DFT results

## zircon-type lutetium orthovanadate(100) slab in I4_1/amd, tetragonal, 3.5 Å thick film
HISS+SOC results
computed band gap: 5.72 eV
observed: bulk LuVO4 (I41/amd): band gap = 3.87 eV (luminescence excitation spectra)